crystal	symmetry	system	functional	calculated smallest direct gap [eV]	measured
Al₃Y₂BN₆	Cm, No. 8	-	DFT-PBEsol	2.250	-
SnGe₇S₂Se₆	Pm, No. 6	(001) biaxial strain, ε = +0.8%	PBE0@PBE	1.863	-
LaLiI₄	Pmc2₁, No. 26	-	vdW-DF-cx	2.115	-
Hf₂PbSrO₆	I4mm, No. 107	-	optB88-vdW	3.567	-
CdSnO3	Cm	-	mBJ	1.912	CdSnO3 (Pnma): band gap 3.0 eV (powder)
wurtzite AlN	P6₃mc, No. 186	same cell size and shape as GaN	DFT (LDA)	3.782	unstrained AlN (hexagonal, P63mc): band gap 6.3 eV
TaAgO₃	Pm3̄m, No. 221	-	HSEsol	3.569	-
HfO2	P42/nmc	-3% biaxial strain in the (001) plane	GW (G₀W₀@PBE)	6.455	unstrained HfO2 (phase not stated): smallest direct gap 5.9 eV
W₂Se₃S	-	ultrathin sheet, biaxially strained in plane by +2%	HSE06@PBE	1.818	-
C₂GeSi	R3m, No. 160	-	DFT-PBEsol	2.602	-
Bi₂O₂Se	I4/mmm, No. 139	-	DFT (LDA)	1.536	-
TiZrPb₂O₆	R3m, No. 160	(0001) biaxial strain, ε = -0.5%	HSE03	4.045	-
MgNaSb	P4/nmm, No. 129	-	PBE0@PBE	2.361	-
θ-Al2O3	C2/m	+1.5% uniaxial strain along [010]	PBE0@PBE	7.167	unstrained Al2O3 (R-3c): band gap 8.8 eV
Al₂GaInSe₆	R3, No. 146	-	HSE06@PBE	1.123	-
AlGa₂InO₆	Cm, No. 8	(001) biaxial strain, ε = -1.6%	HSE06@PBE	4.233	-
gamma-Ge₃N₄	Fd3̄m, No. 227	uniaxially strained by -1.5% along [001]	HSE06@PBE	3.200	-
ZrHfO₄	Pmmn, No. 59	-	HSE06@PBE	6.273	-
InBr	Pm3̄m, No. 221	-	PBE0	2.355	InBr (Cmcm): smallest direct gap 2.33 eV (2 K, polarised reflection)
Sr₄P₂O	I4/mmm, No. 139	same cell size and shape as Sr₄As₂O	DFT-PBEsol	1.292	-
SiO₂	P6₄22, No. 181	(0001) biaxial strain, ε = -1.6%	DFT-r2SCAN	6.410	unstrained SiO2 (P42/mnm): optical gap 8.75 eV (single crystal, 290 K, optical absorption threshold)
Al₂GaAs₃	Imm2, No. 44	at 4.5 gigapascals	GLLB-SC	2.642	-
BaNCTeCl	P2₁/m, No. 11	-	HSE06@PBE	3.545	-
MoWS₄	-	ultrathin sheet, same cell size and shape as WMoSe₄	PBE0@PBE	2.594	-